scheelite-type scandium vanadate, Nb replacing Sc, 1-in-8 replacement / r2SCAN+D3(BJ)-ATM (remark: doubtful) / theoretical widest band gap in the vicinity of the Fermi level 1.946 eV; vs measured: undoped ScVO4 (I41/amd): optical gap 3.49 eV (77 K, lowest band of the luminescence excitation spectrum)
cubic Ba$_2$AuP (1 1 0) surface (Fm-3m), 11.0 Å thick film / MS1 / electron affinity 2.17 eV
monoclinic Sn$_2$SSe$_2$Te (C2/m) / r²SCAN / length of lattice vector a 13.23 Å / cell parameter along the b axis 7.806 Å / unit-cell edge length c 7.742 Å
Pt4Cu3Al (C2/m), Co substituting for Pt, 1 in 16 / r2SCAN+rVV10 / DOS near E$_F$ (about ±0.4 eV) 0.405 states/eV per atom / spin polarization around the Fermi energy -7.16 % / M$_{tot}$ per cell 2.199 μ_B / highest spin moment of any atom 2.004 μ_B
tetragonal NbNi$_9$Si$_2$ (P4/mmm) / r2SCAN+SOC / DOS near E$_F$ (about ±0.4 eV) 0.503 states/eV per atom
tetragonal HfGaAl$_2$ (I4/mmm), Cd replacing Al, 1-in-18 replacement / r²SCAN / length of lattice vector a 3.893 Å / unit-cell edge length c 9.060 Å / mean dopant-site bond length (CN = 12) 2.934 Å / lattice volume change on a per-atom basis 0.960 %
rock-salt ScSe (Fm-3m) / HSE06 (remark: doubtful: it includes the strain energy of another functional's geometry) / ΔH$_f$ -1.74 eV atom⁻¹
trigonal Zr$_2$TiMo$_3$N$_6$ (P312), O replacing N, 1-in-18 replacement / r²SCAN (remark: doubtful: the cells may differ in a second way, such as a distortion that only some of them made, so their differences needn't come from the stated change) / substitutional energy -2.03 eV
tetragonal CsAuH$_3$ (1 0 0) surface (I4/mmm), 12.5 Å thick film / HSEsol / electron affinity 1.96 eV
orthorhombic Pd$_5$AgAu$_2$ (Cmmm) / PET-MAD-S 1.6 (machine-learned potential) / K$_0$ 145 GPa
orthorhombic Cs$_2$AgCuO$_4$ (Amm2) / HSE06 / theoretical widest band gap in the vicinity of the Fermi level 2.816 eV / theoretical energy gap between occupied and unoccupied states 2.816 eV
orthorhombic Fr$_2$BeSe$_2$ (Ibam) / HSE06 / theoretical widest band gap in the vicinity of the Fermi level 2.756 eV / theoretical energy gap between occupied and unoccupied states 2.756 eV
rhombohedral HfZr$_3$O (R-3m), F replacing O, 1-in-7 replacement / r²SCAN / length of lattice vector a 6.430 Å / unit-cell edge length c 7.873 Å / mean dopant-site bond length (CN = 6) 2.341 Å / lattice volume change on a per-atom basis 0.698 %
rhombohedral FrRhF$_6$ (11-20) surface (R-3), 4.0 Å thick film / HSE06 / net magnetization 0.25 μ_B/atom
PdZn5 (Amm2), (110) surface, 5.8 Å film / HSE06 / work function 4.06 eV
ScGaO3 (C2/c), (001) surface, 10.6 Å film / HISS / electron affinity 2.42 eV
Au2Al (Fm-3m), (110) surface, 4.2 Å film / r²SCAN / specific surface energy 0.90 J m-2
TaNbO5 (P2/m), neutral Ta-on-Nb antisite, 28-atom cell / WC / theoretical widest band gap in the vicinity of the Fermi level 1.889 eV / theoretical energy gap between occupied and unoccupied states 1.889 eV
monoclinic CsMgTlTe$_2$ (0 1 0) surface (C2/m), 9.4 Å thick film / r²SCAN / theoretical band gap E$_g$ 2.18 eV
SrAu3Sn3 (Pmmn) / TM / DOS near E$_F$ (about ±0.4 eV) 0.331 states/eV per atom
tetragonal LaTi$_2$Rh$_2$ (1 0 0) surface (I4/mmm), 4.3 Å thick film / AM05 (remark: doubtful) / DOS near E$_F$ (about ±0.2 eV) 1.437 states/eV per atom
Y$_2$PtTe, (11-20)-oriented film, slab thickness of about 12 Å, indexed in the ordered cell, Pt atoms nearest the surface replaced with Ir / HSE06 / theoretical band gap E$_g$ 0.00 eV
monoclinic Ru$_2$Co$_3$Ni (Pm), neutral Ru monovacancy (site 2 of 4), 36-atom supercell, elemental reference states / PET-OMat-S (machine-learned potential) / energy of formation 1.74 eV
PdNi5 (P-3m1), (11-20) surface, 7.6 Å film / r2SCAN+rVV10 / DOS near E$_F$ (about ±0.2 eV) 1.035 states/eV per atom / spin polarization around the Fermi energy -69.92 % / highest spin moment of any atom 0.972 μ_B